| formula | space group | case | functional | remark | theoretical minimum direct band gap [eV] | measured |
|---|---|---|---|---|---|---|
| MgCd₅S₃Te₃ | Cm | - | HSE06 | - | 1.580 | - |
| C8H4As2 | P21/c | at 1.5 GPa | HSE06+D3(BJ) | doubtful: it relaxed to a cell whose proportions differ from the given one's by over 8% | 1.418 | - |
| Ca₃SiO | Imma | uniaxial [100] strain of +2% | HSEsol | - | 0.488 | unstrained Ca3SiO (Imma): band gap 0.87 eV (powder, diffuse reflectance) |
| Sr2AlNbO6 | Fm-3m | +0.75% biaxial strain in the (111) plane | r2SCAN | - | 3.428 | - |